Within r2SCAN+rVV10, half-Heusler TiRhSb is found to have a magnetic moment of 0.0 μB per atom.
Li3La3Zn2Ge4 (P-3m1) was studied in DFT-r2SCAN, where its volume equals 22 Å³ per atom.
NbBr4 (Fdd2, no. 43) was studied in DFT-HSE06, where its calculated band gap equals 1.1 eV.
ordered Hg0.5Zn0.5Te (Pmc2_1, no. 26) was studied in DFT-PBE, where its formation energy equals -0.3 eV per atom.
TmPdGe (Imm2, no. 44) was studied in DFT-PBE, where its formation energy equals -1.0 eV per atom.
Within r2SCAN+rVV10, Cs3Sb2Br9 (P-3m1, no. 164) is found to have a bulk modulus of 16 GPa. Measurements on it find a bulk modulus of 13.1 GPa (trigonal layered halide perovskite, powder, high-pressure synchrotron XRD).
NiPdF6 (R-3, no. 148) was studied in DFT-HSE06, where its calculated band gap equals 3.1 eV.
Within DFT-PBE, Sc8Rh (P-62m, no. 189) is found to have a calculated band gap of 0.0 eV.